Experiment gives AsCeRh (Pnma) a bulk modulus of 70 GPa (250 K, synchrotron powder XRD in a diamond anvil cell to 2.5 GPa). Calculations on AsCeRh (Pnma) with OFR2, Reuss's bound, as under hydrostatic pressure yield a bulk elastic modulus of 100 GPa.
In experiments on AuCu3 (Pm-3m), the volume is 13.08 Å³/atom (diffraction). Calculations on L12 AuCu₃ with revPBE yield a volume of 14 A^3/atom.